Computed values

According to revPBE, CaPd2As2 [I4/mmm] has an atomic volume of 20.3 Å^3/atom.

According to MACE-MPA-0+D3(BJ) (machine-learned potential), BaAl2ZrO6 [I-42m, #121] has an atomic volume of 10.9 Å^3/atom.

At the PBE level, TaSiAs [P4/nmm, #129] shows an atomic volume of 16.3 Å^3/atom. Measurements on it find a volume of 16.03 Å³/atom (diffraction).

At the LDA level, ordered Ba0.5Ca0.5F2 [P4/mmm, #123] (+2% (001) biaxial strain) shows an atomic volume of 15.7 Å^3/atom.